Simulation summary

Compound, Symmetry, Case, Method, Remark, Result, expt.
thortveitite-type Y2Si2O7, -, temperature: 300, Boltzmann equation in the hybrid HSE06, -, "direction-averaged lattice thermal conductivity κ_lat at room temperature from the HSE06 phonon BTE 9.49 W/m·K; smallest eigenvalue of κ_lat (HSE06, phonon BTE, T = 300 K) 7.40 W/m·K; κ_ph anisotropy ratio (max/min, 300 K, HSE06-BTE) 1.55; average phonon broadening relative to mode frequency at room temperature from the BTE with the HSE06 hybrid functional 1.60 %; κ_C/(κ_P + κ_C) at room temperature (phonon BTE, HSE06) 3.01 %", "thermal conductivity = 6.3 W/(m K) (polycrystal, 295 K, steady-state thermoreflectance)"
Rb6NaYZr2As6, Ibam, -, HSE06 hybrid DFT, -, theoretical E_g (direct) 1.52 eV; theoretical band gap with SOC 1.45 eV, -
CrTiN2, R-3m, -, r2SCAN meta-GGA, -, volume per atom 9.2 Å3/atom, -
BaGe2P2, P42mc, -, r2SCAN meta-GGA, -, volume per atom 25.0 Å3/atom, volume = 24.66 Å³/atom (diffraction)
FeCo4Ga, C2/m, -, r2SCAN meta-GGA, -, volume per atom 11.5 Å3/atom, -
TiAuGa, R3m, temperature: 300, r2SCAN meta-GGA, -, "κ_L,c(300 K) from DFT (r2SCAN) + phonon BTE 11.42 W/m·K", -
BaThV2O6, P21/m, -, r²SCAN+U, -, maximum atomic magnetic moment μ_max 1.50 Bohr magnetons; net magnetization 0.00 T; min(E_non-FM) − E_FM -13 meV per magnetic atom, -
Ba4Al8O15, P6322, -, r²SCANh, -, theoretical bandgap 3.51 eV, -
PbSnTe2, R-3m, -, "strained cells' levels (r²SCAN, without spin-orbit coupling)", -, deformation potential constant E_1 for electrons 2.9 eV, -
CuSnF6, P-1, -, r²SCAN+U, -, theoretical bandgap 2.85 eV, -
Ba8SrO9, I4/mmm, "wavelength: 248, thickness: 2000, diameter: 80, bias: 5, gap: HSE06, bands: semilocal", "HSE06, with r²SCAN's spin-orbit correction", -, theoretical photodiode E_g 3.32 eV, -
Ca2Cu, Pnma, -, r²SCAN+rVV10, -, formation enthalpy -0.07 eV atom⁻¹, -
ZnGaGeN3, C2221, (301)-oriented surface, r2SCAN meta-GGA, -, surface energy per unit area 2.09 J m⁻², -
ZnCr2N3, Immm, -, r2SCAN meta-GGA, -, formation enthalpy -0.42 eV atom⁻¹, -
ScGaTeO6, P42nm, (100)-oriented surface, r2SCAN meta-GGA, -, surface energy per unit area 1.30 J m⁻², -
Sn23O44, P2/m, -, the Wannier-Mott model (on r²SCAN's masses and permittivity), by the Wannier-Mott model, theoretical exciton binding energy included in the optical gap 0.30 eV, -
Cu3HfO4, C2/m, -, r²SCAN+U, -, ρ_calc 6.93 g/cc; formation energy with respect to competing phases 84 meV atom⁻¹, -
CaPd3Se4, Pm-3n, -, r2SCAN meta-GGA, -, theoretical bandgap 0.00 eV, -
Ag4AsPS6, Cm, -, r2SCAN meta-GGA, -, elastic shear modulus 14 GPa; Young's modulus 39 GPa, -
LaPd3Se4, Pm-3n, -, first-order quasi-harmonic phonons in HSE06 (with r²SCAN's k-mesh correction), -, vibrationally corrected HSE06 volume V at room temperature 22.21 Å3/atom; HSE06 share of the thermal expansion from γ > 0 modes offset by γ < 0 modes at room temperature 5 %, -
tetragonal MnFeAs, P4/nmm, -, r2SCAN meta-GGA, the magnetic order is undecided, net magnetic moment μ 0.93 Bohr magnetons per atom, -
SrCa2H6, P-3m1, "carriers: holes, per-atom: 0.1", r2SCAN meta-GGA, -, "SC transition temperature (r2SCAN, hole-doped, 0.1 h⁺/atom) 11.3 K; r2SCAN-based critical temperature for superconductivity in anisotropic theory under p-type doping of 0.1 holes per atom 11.3 K; e-ph coupling parameter for 0.1 doped holes per atom using the r²SCAN functional 0.68; logarithmic average frequency of the Eliashberg function α²F(ω) from r2SCAN with 0.1 doped holes per atom 35.9 meV", -
Be2Ge5N8, Pmn21, -, r2SCAN meta-GGA, -, volume per atom 10.5 Å3/atom, -
Hg2GaCl5, P2/c, -, r²SCAN+rVV10, -, formation enthalpy -1.07 eV atom⁻¹, -